First-principles data

crystal & symmetry & system & functional & remark & result & expt. \\
\hline
rhombohedral MgBi2Te4 & R-3m & - & optB88-vdW & - & volume per atom 33.2 Å³ per atom & - \\
Ir5Ag & P4/mmm & - & optPBE-vdW & - & softest optical mode frequency at q = 0 (negative if unstable) 61.58 cm-1 & - \\
orthorhombic Sc5Sb & Cmmm & in the Ti5Sb lattice & DFT-r2SCAN & - & DOS within ~0.2 eV of EF 1.312 states/eV per atom & - \\
tetragonal Tl3SeO4F & I4/mcm & in the K3SeO4F lattice & DFT-r2SCAN & - & mean nearest-neighbour distance 2.121 angstrom; Tl-site bond distance averaged over the first neighbor shell 2.834 angstrom & - \\
orthorhombic Ag7Cu & Fmmm & - & DFT-PBEsol & - & elastic Debye temperature θD 233.6 K & - \\
tetragonal Sc5GeS4 & I4/m & - & r²SCAN-L & doubtful: it includes the strain energy of another functional's geometry & formation energy per atom -1.83 eV per atom & - \\
tetragonal YBiO4 & I41/amd & -0.8% biaxial strain parallel to (001) & PET-OMat-S (machine-learned potential) & - & volume per atom 15.9 Å³ per atom & - \\
monoclinic C6H3Cl2NO2 & P21/m & at 4 GPa & PBEsol+D3 & - & electron effective mass 1.92 m_0 & - \\
RhAlCu2 & Pmm2 & -2% biaxial strain in the (001) plane & SevenNet-0 (machine-learned potential) & - & strain energy Es 4.689 meV/atom; avg. in-plane stress (+ = tension) -2.823 GPa & - \\
monoclinic C10H8N2S2 & P21/c & - & DD-r²SCANH & - & calculated band gap 4.64 eV & - \\
monoclinic HfAl2F8 & C2/m & - & MGGAC & - & direction-averaged hole mass mh (harmonic mean) 2.300 m_0 & - \\
monoclinic Co2Ru4Ni6Cu3 & C2/m & [010] axis strained uniaxially by -2.25% & DFT-PBEsol & - & magnetic moment 0.24 μB per atom & - \\
hexagonal BaTiAs2 & P63/mmc & - & SevenNet-l3i5 (machine-learned potential) & - & elastic stiffness c44 32.87 GPa; Poisson's ratio (Voigt–Reuss–Hill average) 0.330; polycrystalline longitudinal elastic wave velocity vl 4.178 km s⁻¹; isotropic aggregate VS 2.106 km s⁻¹; elastic Debye temperature θD 237.3 K & - \\
rhombohedral CrTi2HfN4 & R3m & at 2 GPa & DFT-r2SCAN & - & volume per atom 9.8 Å³ per atom & - \\
monoclinic C6H4Br2O2Se & Pc & at 2 GPa & r²SCAN+D3(BJ)-ATM & - & volume per atom 12.4 Å³ per atom & C6H4Br2O2Se (Pc) at ambient pressure: volume = 13.96 Å³/atom (120 K, diffraction) \\
tetragonal HgInGa4Se8 & P-42m & -0.5% biaxial strain parallel to (001) & DFT-r2SCAN & - & lattice strain perpendicular to the (001) planes 0.655 % & - \\
InAl2Ga2Sb5 & Cc & - & DFT-r2SCAN & - & formation energy per atom -0.23 eV per atom & - \\
inverse Heusler Fe2CoGe & - & - & DFT-PBEsol & - & volume per atom 11.2 Å³ per atom & - \\
monoclinic IrCu3 & C2/m & -1% biaxial strain parallel to (001) & DFT-r2SCAN & - & DOS within ~0.2 eV of EF 0.653 states/eV per atom; ⟨vF⟩ 3.923 10⁵ m/s; strain energy Es 1.838 meV/atom; avg. in-plane stress (+ = tension) -2.258 GPa & - \\
orthorhombic Ru2In3Pb & Pmma & - & HSE03+SOC & - & calculated band gap 0.00 eV & - \\
ZrGa2-type TiAl2 & - & +0.75% biaxial strain parallel to (100) & DFT-PBEsol & - & volume per atom 15.7 Å³ per atom & unstrained TiAl2 (Cmmm): volume = 16.09 Å³/atom (diffraction) \\
trigonal CdAl2SnO6 & P-3m1 & +1% biaxial strain parallel to (0001) & r²SCAN+rVV10 & - & calculated band gap 0.00 eV & - \\
Al5N2P2Sb & I-4m2 & - & DFT-r2SCAN & doubtful: a label or description may not fit the structure that was computed & Al-site bond distance averaged over the first neighbor shell 2.149 angstrom & - \\
monoclinic GeClBr & C2/m & - & DFT-HSE06 & - & calculated smallest direct gap 3.383 eV & - \\